## GaAlBAs₃ [No. 156], (0001) plane strained biaxially by -1.5%
PBEsol results
energy relative to the unstrained cell: 4.978 meV/atom
mean in-plane stress, positive in tension: -2.745 GPa

## MgLa₂HfO₆ [No. 148], cell parameters taken from MgLa₂GeO₆
r2SCAN results
remark: doubtful: two programs disagree under PBEsol
static dielectric constant: 27.7

## SrTe [No. 194], uniaxially strained by -2.4% along [112̄0]
HSE06 results
theoretical smallest direct gap: 2.745 eV
expt.: unstrained SrTe (Fm-3m): smallest direct gap = 3.6 eV (optical spectroscopy)

## ScClIBr [No. 5]
LDA results
theoretical band gap: 2.05 eV

## Ta3Nb3Mo2WMn3 [Imm2]
r2SCAN results
volume: 15.5 Å³ per atom

## orthorhombic CuGeO₃
MS0 results
remark: not the ground state
largest spin moment on one atom: 0.728 μB

## B₂NP [No. 31]
GFN1-xTB (tight binding) results
remark: doubtful
mean electron effective mass: 1.65 electron masses

## HgCd₃S₂Se₂ [No. 160]
HSE06 results
lowest optical phonon at the zone centre (negative if imaginary): 25.00 cm⁻¹